First-principles data

crystal  space group  system  experiment  method  remark  result
B20 iron monosilicide  -  uniaxial [001] strain of -2%  unstrained FeSi (cubic B20, P213): band gap = 0.07 eV (single crystal, infrared reflectivity)  PBEsol  doubtful: the gap is so narrow that the bands may be crossed or inverted  calculated band gap 0.10 eV
Sn3N4 (tin(IV) nitride)  I-43d, No. 220  -  -  PBEsol  -  volume per atom 14.6 Å³/atom